Calculated properties

Calculations on hexagonal Sc3Sn (P63/mmc) with PBEsol yield a density of states within about 0.2 eV of the Fermi level of 1.797 states/eV per atom.

With r²SCAN, we obtain for tetragonal Li2MgCdAs2 (P-4m2) a mean electron effective mass of 0.13 m_e.

Calculations on tetragonal CsZnAs (P4/nmm) with HSE06 yield a theoretical band gap of 0.51 eV.

Calculations on Nb2C (P-3m1) with HSE06 yield a density of states within about 0.2 eV of the Fermi level of 0.233 states/eV per atom and a mean Fermi velocity of 4.310 10⁵ m/s.

With r²SCAN, we obtain for ferroselite (FeSe2) a shear modulus (Hill average) of 101.8 GPa, a Young's modulus (Hill average) of 240.6 GPa, a Poisson's ratio (Hill average) of 0.182, a longitudinal speed of sound in a polycrystal of 6.032 km/s and a transverse speed of sound in a polycrystal of 3.761 km/s.

With HSE06, we obtain for monoclinic Zn2SnTe2Se2 (P2) a theoretical smallest direct gap of 0.665 eV.

With r²SCAN, we obtain for tetragonal AlGe2Sb (I-42d) (+1.6% biaxial strain in the (001) plane, other dimensions held) an energy relative to the unstrained cell of 5.541 meV/atom and a mean in-plane stress, positive in tension of 2.027 GPa.

With LDA, we obtain for orthorhombic Ga2Al2PSb3 (Amm2) a theoretical band gap of 0.00 eV.

Calculations on tetragonal LiAlS2 (I-42d) with r²SCAN yield a mean electron effective mass of 0.43 m_e.

Calculations on Ga4PAs3 (I-42m) (on the lattice of Al4PAs3) with ωB97X yield a theoretical smallest direct gap of 5.611 eV. When Ga4PAs3 (alloy, F-43m) is measured, the band gap is 1.72 eV (film, photoluminescence).

With vdW-DF2, we obtain for monoclinic Ag2CdGeSe3Te (Cm) (+0.8% biaxial strain in the (010) plane) a volume of 31.8 Å³/atom.

Calculations on Na2MgSiSe4 (I-42m) with r2SCAN+D4 yield a volume of 22.9 Å³/atom.